Computed values

## V<sub>5</sub>B<sub>2</sub>Si (I4/mcm), under biaxial strain of +2% in the (001) plane
r2SCAN results
D(E) averaged from about 0.4 eV below to about 0.4 eV above E<sub>F</sub>: 0.456 states/eV per atom
strain energy per atom: 14.39 meV/atom
average in-plane normal stress (+ tensile, − compressive): 10.04 GPa

## ordered Si<sub>0.5</sub>Ge<sub>0.5</sub> (Cm), -0.8% uniaxial deformation along [010]
GFN1-xTB (tight binding) results
strain energy per atom: 0.521 meV/atom
tension-positive uniaxial stress: -0.908 GPa

## cubic CdTe, under biaxial strain of -1.5% in the (001) plane
r2SCAN+D3(BJ) results
strain energy per atom: 2.027 meV/atom
average in-plane normal stress (+ tensile, − compressive): -0.627 GPa

## c-BN, under biaxial strain of +2% in the (001) plane
PBE+D4 results
frequency of the lowest Γ-point optical mode (negative values denote imaginary frequencies): 1001 cm-1
ε<sub>∞</sub> (isotropic average): 4.636
measured: unstrained BN (zincblende, F-43m): electronic permittivity 4.5

## SnF4 (P2/c)
PET-OMat-S+D3(BJ) (machine-learned potential) results
cell volume per atom: 14.5 Å3/atom
measured: SnF4 (I4/mmm): volume 13.01 Å³/atom (diffraction)

## HfZr<sub>2</sub>O<sub>6</sub> (C2), uniaxially strained by +2.4% along [100], zero transverse strain
PBEsol results
mean nearest-neighbour distance: 1.955 Å
minimum first-shell distance around O: 1.948 Å
longest O–neighbour distance in the first coordination sphere: 1.970 Å

## C15 CaAl<sub>2</sub> (Fd-3m), at 0.5 GPa
PBE results
calculated electronic band gap: 0.00 eV

## Sc4Al3N7 (Cm)
PET-OMat-S (machine-learned potential) results
E<sub>f</sub>: -1.56 eV per atom

## TiVO4 (I-4m2)
LDA results
magnetic moment per atom: 0.15 μB/atom

## VO (R-3m), -0.5% uniaxial deformation along [0001]
PBE+U results
maximum local spin moment: 2.494 μB
strain energy per atom: 0.126 meV/atom
tension-positive uniaxial stress: -0.761 GPa

## MoAsF (R3m), +2.25% uniaxial deformation along [1-100]
GW (G0W0 from PBE) results
calculated electronic band gap: 1.46 eV

## LiLaCdSb2 (Pmmm)
r2SCAN results
D(E) averaged from about 0.2 eV below to about 0.2 eV above E<sub>F</sub>: 0.330 states/eV per atom
G<sub>VRH</sub>: 24.34 GPa
Hill-averaged Young's modulus: 62.87 GPa
Poisson's ratio (Hill): 0.291
polycrystalline longitudinal elastic wave velocity v<sub>l</sub>: 3.615 km s⁻¹
isotropic aggregate V<sub>S</sub>: 1.962 km s⁻¹

## Ti<sub>7</sub>C<sub>2</sub>N<sub>5</sub> (C2/m), C2/m ordering, 43% unlike pairs
GFN1-xTB (tight binding) results
cell volume per atom: 9.4 Å3/atom

## Ba<sub>2</sub>TiNbO<sub>6</sub> (P4/mmm)
MACE-MPA-0 (machine-learned potential) results
remark: without LO-TO splitting
ω<sub>max</sub>(Γ): 463 cm-1

## ordered FeSe<sub>0.5</sub>Te<sub>0.5</sub> (P-6m2)
PBEsol results
remark: doubtful
cell volume per atom: 16.1 Å3/atom

## GeMoO<sub>5</sub> (Pmn2<sub>1</sub>)
PET-OMat-S (machine-learned potential) results
G<sub>VRH</sub>: 63.03 GPa
Hill-averaged Young's modulus: 166.5 GPa
Poisson's ratio (Hill): 0.321
polycrystalline longitudinal elastic wave velocity v<sub>l</sub>: 7.164 km s⁻¹
isotropic aggregate V<sub>S</sub>: 3.679 km s⁻¹
θ<sub>D</sub>^el: 526.3 K

## MgZnO2 (P-3m1), +2.4% uniaxial strain along [11-20]
rigid-ion Morse (force field) results
strain energy per atom: 4.266 meV/atom
tension-positive uniaxial stress: 6.021 GPa

## LiTaRu<sub>2</sub> (Fm-3m), cell parameters taken from LiWRu<sub>2</sub>
PBE+SOC results
D(E) averaged from about 0.2 eV below to about 0.2 eV above E<sub>F</sub>: 0.808 states/eV per atom
Fermi velocity averaged over the Fermi surface: 3.883 10⁵ m/s

## TiNbCSi (R3m)
PBEsol results
E<sub>f</sub>: -0.66 eV per atom

## B3V3N8 (P-6)
PBE results
remark: doubtful
D(E) averaged from about 0.4 eV below to about 0.4 eV above E<sub>F</sub>: 0.173 states/eV per atom

## Gd<sub>2</sub>SSe<sub>2</sub> (P-6m2)
PBE results
remark: doubtful: the gap is so narrow that the bands may be inverted
harmonic mean of the directional hole effective masses: 0.264 m_0

## InCuBr<sub>3</sub> (P2<sub>1</sub>/c)
PBEsol results
mass per unit volume: 5.642 g cm⁻³
mean nearest-neighbour distance: 2.566 Å
a-axis length: 4.021 Å
cell parameter along the b axis: 13.35 Å
c: 9.198 Å
β (conventional cell): 94.38 °

## ordered W<sub>0.5</sub>Mo<sub>0.5</sub>N (P-3m1), under biaxial strain of +2% in the (11-20) plane
r2SCAN results
D(E) averaged from about 0.4 eV below to about 0.4 eV above E<sub>F</sub>: 0.471 states/eV per atom
strain energy per atom: 18.06 meV/atom
average in-plane normal stress (+ tensile, − compressive): 14.41 GPa

## ordered Sn<sub>0.5</sub>Ge<sub>0.5</sub>O<sub>2</sub> (Cmmm), +5.4% shear, axes [001] and [010]
GW (G0W0 from PBE) results
calculated minimum direct band gap: 2.626 eV

## ordered Hf<sub>0.5</sub>Zr<sub>0.5</sub>Se<sub>2</sub> (P-4m2)
HSE06@PBE results
remark: doubtful: the step to a band edge, which was taken from another method's bands, may not hold here
calculated electronic band gap: 0.95 eV

## VMnP (P4/nmm), under biaxial strain of +2% in the (110) plane
PBEsol results
magnetic moment per atom: 0.35 μB/atom

## Sb<sub>2</sub>RuAlO<sub>6</sub> (C2/m), at 12 GPa
PET-OMat-S (machine-learned potential) results
cell volume per atom: 11.2 Å3/atom

## ordered W<sub>0.75</sub>Mo<sub>0.25</sub>Te<sub>2</sub> (P-6m2)
LAK results
remark: doubtful: it includes the strain energy of another functional's geometry
E<sub>f</sub>: -0.02 eV per atom

## ZrSi3C4 (P3m1)
PBEsol results
CBM effective mass: 0.23 m_0

## bcc Sn
LDA results
D(E) averaged from about 0.2 eV below to about 0.2 eV above E<sub>F</sub>: 0.559 states/eV per atom
Fermi velocity averaged over the Fermi surface: 15.14 10⁵ m/s
elastic stiffness constant C<sub>11</sub>: 52.75 GPa
elastic stiffness constant C<sub>12</sub>: 64.97 GPa
elastic stiffness constant C<sub>44</sub>: 22.15 GPa

## MoZrN<sub>2</sub> (Pnnm)
PET-MAD-S 1.6 (machine-learned potential) results
E<sub>f</sub>: -1.09 eV per atom

## MgTe (P63mc), +1% uniaxial strain along [11-20]
PET-OMat-S (machine-learned potential) results
strain energy per atom: 0.293 meV/atom
tension-positive uniaxial stress: 0.281 GPa